DFT results

- MgPdTe (F-43m): r2SCAN+rVV10 volume 21.2 Å³/atom
- Tl2ZnCl4 (Pnma): r2SCAN+rVV10 density 5.23 g/cm³, energy above competing phases 2 meV/atom, cohesive energy 2.99 eV/atom
- Cs2RbCuF6 (Fm-3m): r2SCAN+U volume 18.9 Å³/atom
- spinel ZnFe2O4: r2SCAN+U shear modulus 75 GPa, Young's modulus 198 GPa; vs experiment: shear modulus = 62.5 GPa (single crystal, Hill average of ultrasonic elastic constants of Watanabe et al.)
- KLu2CuS4 (Cmcm): r2SCAN volume 21.6 Å³/atom
- Cd2GeTeSe3 (P1): HSE06 calculated band gap 1.52 eV
- Rb7TlTe4 (R-3m): r2SCAN density 3.57 g/cm³, energy above competing phases 25 meV/atom, cohesive energy 2.45 eV/atom
- Ti4Ge7MoF32 (Pm): r2SCAN+U+rVV10 volume 14.8 Å³/atom
- Bi6RuO12 (P-1): r2SCAN largest atomic moment 1.06 μB, magnetisation 0.00 T, size of the spin polarisation at Fermi level 0.00 %, lead of parallel spins over the best other order -5 meV per magnetic atom
- Ni6SiTe2 (I4mm): r2SCAN formation energy -0.25 eV/atom
- LiAu3 (Pm-3m): r2SCAN net magnetic moment 0.00 μB/atom
- Ca12Si3O16(OH)4 (P-4): PBEsol net magnetic moment 0.00 μB/atom
- InGaF4 (Cmcm): HSE06 calculated band gap 3.66 eV
- Ga3Al4SbAs6(14-50) slab (R3): r2SCAN surface energy 0.76 J/m2
- HgIr2Se4 (P2/m): HSE06 calculated least direct gap 0.54 eV, calculated band gap with spin-orbit coupling 0.49 eV
- LaIr2Ga2 (P4/nmm): r2SCAN shear modulus 41 GPa, Young's modulus 112 GPa
- Mg5FeSiO8(001) slab (Immm): r2SCAN surface energy 0.97 J/m2
- Ac2TiO5 (Pna21): r2SCAN net magnetic moment 0.00 μB/atom
- Zn5Ga3Al2As5S5(152) slab (Pmm2): r2SCAN surface energy 0.64 J/m2
- ScAsO3 (P6_322): HSE06 calculated band gap 4.14 eV
- WN2 (P6_3/mmc): HSE06 net magnetic moment 0.00 μB/atom
- Na2In2Te3 (C2/m): r2SCAN formation energy -0.78 eV/atom
- Sc2RuPt (Fm-3m): r2SCAN net magnetic moment 0.00 μB/atom
- Ba2CuNb3O10 (P4/mmm): r2SCAN density 5.07 g/cm³, cohesive energy 6.31 eV/atom
- half-Heusler ZrNiGe: r2SCAN density 7.36 g/cm³, energy above competing phases -96 meV/atom, cohesive energy 5.60 eV/atom
- HfTiO4 (C2/m): r2SCAN formation energy -3.53 eV/atom; vs experiment: HfTiO4 (orthorhombic alpha-PbO2 type, disordered, Pbcn): formation enthalpy = -2034 kJ/mol (powder, 298 K, oxide-melt solution calorimetry with tabulated oxide enthalpies)
- SrO (P6_3/mmc): HSE06 calculated band gap 4.72 eV; vs experiment: SrO (Fm-3m): band gap = 5.8 eV
- Nb2AsSe2 (P63/mmc): r2SCAN density 6.77 g/cm³, energy above competing phases 14 meV/atom, cohesive energy 5.07 eV/atom, states at Fermi level 0.56 per eV per atom
- SnSe2 (Fd-3m), carriers: electrons: HSE06 least vertical distance from the electrons' band to the next, near its edge, in HSE06, up to 5 eV 0.02 eV
- cubic perovskite AgNiF3 (Pm-3m): r2SCAN+U density 6.03 g/cm³, energy above competing phases 27 meV/atom
- Ba3Mo2O8 (C2): r2SCAN+U shear modulus 25 GPa, Young's modulus 65 GPa
- ZnGa2GeAsP3 (Cm): r2SCAN volume 20.7 Å³/atom